Calculated properties

Formula & Symmetry & Case & Method & Remark & Result & experiment \\
\hline
Pb1 S1 Sn1 Te1 & Pmmn, no. 59 & - & PET-OMat-S (machine-learned potential) & - & minimum optical phonon frequency ω$_{min}$ at the Γ point (imaginary modes negative) -42.20 cm-1 & - \\
As5 Ga4 In4 N3 & P3m1, no. 156 & - & PBE & - & atomic volume 21.7 Å^3/atom & - \\
Mo1 Se6 Te2 W3 & - & 2D sheet, +2% uniaxial strain in its plane, at right angles to a shortest lattice vector & PET-OMAD-S (machine-learned potential) & - & energy relative to the unstrained structure 3.899 meV atom⁻¹; in-plane uniaxial stress (+ tensile, − compressive) 2.004 N/m & - \\
Cd1 Ga2 O4 & I$\bar{4}$, no. 82 & at 4 GPa & PBE & - & hole eff. mass (directional harmonic avg.) 0.767 m₀ & - \\
InGaP2 & P3m1 & +1% uniaxial strain along [11-20] & PBEsol & - & atomic volume 22.8 Å^3/atom & - \\
N4 Nb3 Ru1 & P3m1, no. 156 & +1.5% biaxial strain in the (0001) plane & revPBE & - & near-Fermi-level density of states (DOS, window half-width ≈ 0.2 eV) 0.458 states/eV per atom & - \\
Ag1 Cs5 Se3 & P$\bar{6}$2m, no. 189 & - & HSE06@PBE & - & calculated E$_{gap}$ 1.72 eV & - \\
Fe1 Ge4 O16 Zn7 & P$\bar{1}$, no. 2 & - & PBE+U & - & magnetic moment per atom 0.14 μB per atom & - \\
Ta3Hf3C2N & P3 & - & LDA & - & near-Fermi-level density of states (DOS, window half-width ≈ 0.2 eV) 0.640 states/eV per atom & - \\
Ag1 Cr1 F6 Rb2 & Fm$\bar{3}$m, no. 225 & -3% uniaxial strain along [110], other dimensions held & PBE & - & largest local magnetic moment (spin contribution) 2.816 μB; energy relative to the unstrained structure 4.144 meV atom⁻¹; applied uniaxial stress (σ > 0 for tension) -2.187 GPa & - \\
Co1 Os1 & Pm$\bar{3}$m, no. 221 & on the lattice of FeCo & LDA & - & near-Fermi-level density of states (DOS, window half-width ≈ 0.2 eV) 1.637 states/eV per atom; Fermi velocity averaged over the Fermi surface 3.079 10⁵ m/s; degree of spin polarisation around E$_{F}$ -43.66 %; largest local magnetic moment (spin contribution) 0.780 μB & - \\
B1 Ni1 & Pnma, no. 62 & - & r2SCAN & - & near-Fermi-level density of states (DOS, window half-width ≈ 0.2 eV) 0.366 states/eV per atom; melting temperature T$_{m}$ 1284 K & B1 Ni1 (Cmcm): melting point 1080 °C \\
Al1 In1 N3 Sc1 & Imm2, no. 44 & -0.5% uniaxial strain along [001] & PBEsol & - & lattice constant a 3.102 Å; lattice constant b 4.479 Å; cell parameter along the c axis 9.256 Å; mass density 5.908 g/cm3; average nearest-neighbor distance 2.122 Å; minimum first-shell distance around Sc 2.138 Å & - \\
pyrite-type PtP$_{2}$ & Pa$\bar{3}$, no. 205 & - & MACE-MPA-0 (machine-learned potential) & - & atomic volume 15.9 Å^3/atom & volume 15.40 Å³/atom (diffraction) \\
C15 HfZn$_{2}$ & Fd$\bar{3}$m, no. 227 & - & MACE-MPA-0 (machine-learned potential) & - & VRH shear modulus G 59.39 GPa; Young's modulus (Voigt–Reuss–Hill average) 150.2 GPa; elastic constant C$_{11}$ 191.0 GPa; elastic constant C$_{12}$ 63.66 GPa; elastic constant C$_{44}$ 56.70 GPa; Voigt-Reuss-Hill Poisson ratio ν$_{VRH}$ 0.264 & - \\
H8 In1 N4 Rb1 & P4/n, no. 85 & - & PW91 & doubtful & hole eff. mass (directional harmonic avg.) 3.249 m₀ & - \\